{"formula": "Cu₃NiRuCo₂", "sg": "Amm2, No. 38", "xc": "PBEsol", "volume [A^3/atom]": 11.2}
{"formula": "ZrNiCuAl", "sg": "P-3m1", "case": "neutral Zr-on-Cu antisite, 32-atom cell", "xc": "AM05", "density of states within about 0.4 eV of the Fermi energy [states/eV per atom]": 0.604}
{"formula": "PbCaSrBaSe₄", "sg": "P2/m, No. 10", "xc": "MACE-MPA-0 (machine-learned potential)", "volume [A^3/atom]": 31.5}
{"formula": "Al₃Ru₄Mo", "sg": "I4/mmm, No. 139", "xc": "PBEsol", "lowest q = 0 optical phonon frequency ν_opt (minus sign if imaginary) [cm^-1]": 143.3}
{"formula": "Zn₃CdS₄", "sg": "R3m, No. 160", "case": "(11-20) surface, 5.8 Å slab", "experiment": "Cd0.25Zn0.75S (alloy, P63mc): band gap 3.2 eV (film, optical absorption)", "xc": "HSE06", "computed smallest valence-to-conduction band gap at the same k-point [eV]": 3.363}
{"formula": "FeZrScSiGe", "sg": "Cm, No. 8", "xc": "LDA", "remark": "doubtful: it includes the strain energy of another functional's geometry", "enthalpy of formation [eV atom⁻¹]": -0.85}
{"formula": "CsAcTe2", "sg": "R-3m", "xc": "r²SCAN", "enthalpy of formation [eV atom⁻¹]": -1.80}
{"formula": "Pb4Cd3SnSe8", "sg": "Pm", "case": "neutral Pb vacancy (site 3 of 4), 32-atom cell, from the pure elements", "xc": "LDA", "remark": "doubtful: it includes the strain energy of another functional's geometry", "formation enthalpy [eV]": 2.14}
{"formula": "BiO2", "sg": "P-1", "case": "Ru substituting for Bi (6-fold site), 1 in 12", "xc": "r2SCAN+D3(BJ)", "energy of substitution [eV]": -0.19}
{"formula": "Au₂Ni", "sg": "C2/m, No. 12", "case": "(001) surface, 13.4 Å slab", "xc": "HSE06", "remark": "doubtful", "workfunction [eV]": 4.67}
{"formula": "La2AgSn2", "sg": "P4/mbm", "xc": "PBEsol", "c33 [GPa]": 112.1, "c44 [GPa]": 53.30, "νH": 0.304}
{"formula": "CrCo", "sg": "Pmma", "xc": "r²SCAN", "remark": "doubtful: a missing or small moment may come from starting with too little spin, or none", "enthalpy of formation [eV atom⁻¹]": 0.33}
{"formula": "Ca3As2P", "sg": "P-62m", "case": "neutral As-on-P antisite, 36-atom cell, from the pure elements", "xc": "PBEsol", "formation enthalpy [eV]": 0.11}
{"formula": "Ni₄Mg₂C", "sg": "I4₁/amd, No. 141", "case": "(001) surface, 16.8 Å slab", "xc": "PBEsol", "surface energy γ [J m-2]": 1.49}
{"formula": "Ca3Ir2Ge4", "sg": "C2/m", "case": "(010) surface, 4.3 Å film", "xc": "SevenNet-l3i5 (machine-learned potential)", "surface energy γ [J m-2]": 0.81}
{"formula": "Ga₂ZnO₄ spinel", "case": "Hf-for-Ga substitution, site fraction 1/8", "xc": "r²SCAN", "remark": "doubtful", "energy of substitution [eV]": -1.75}
{"formula": "Sc3Ga", "sg": "Pm-3m", "xc": "LDA", "density of states within about 0.4 eV of the Fermi energy [states/eV per atom]": 1.344}
{"formula": "PbO", "sg": "Pnma", "case": "sheet, 4 layers", "xc": "vdW-DF", "energy of cleavage [J m-2]": 0.29}
{"formula": "Sn₂BaGe₂", "sg": "I4/mmm, No. 139", "case": "Cs-for-Ba substitution, site fraction 1/5", "xc": "HSE06", "density of states within about 0.4 eV of the Fermi energy [states/eV per atom]": 0.323}
{"formula": "Y5TeSe5", "sg": "P-1", "case": "neutral Kr interstitial, 33-atom cell", "xc": "HSE06", "density of states within about 0.4 eV of the Fermi energy [states/eV per atom]": 0.290}
{"formula": "ZrHf₅C₆", "sg": "P-3m1, No. 164", "case": "neutral vacancy on the Hf sublattice (site 1 of 3), supercell size: 36 atoms, reference: pure elements", "xc": "PET-OMAD-S (machine-learned potential)", "formation enthalpy [eV]": 9.51}
{"formula": "TiSi₄C₅", "sg": "Cm, No. 8", "case": "neutral vacancy on the C sublattice (site 4 of 5), 30-atom simulation cell", "xc": "PBEsol", "remark": "doubtful", "total magnetic moment per cell [μB]": 0.326, "maximum local spin moment [μB]": 0.078}
{"formula": "Mg3WN3", "sg": "Cmcm", "case": "(001) surface, 4.4 Å film", "xc": "vdW-DF3-opt2", "remark": "doubtful: the gap is so narrow that the bands may be crossed or inverted", "computed smallest valence-to-conduction band gap at the same k-point [eV]": 0.305}
{"formula": "Cu₄Y", "sg": "Fmmm, No. 69", "case": "Sc-for-Y substitution, site fraction 1/6", "xc": "HSE06", "energy of substitution [eV]": 0.23}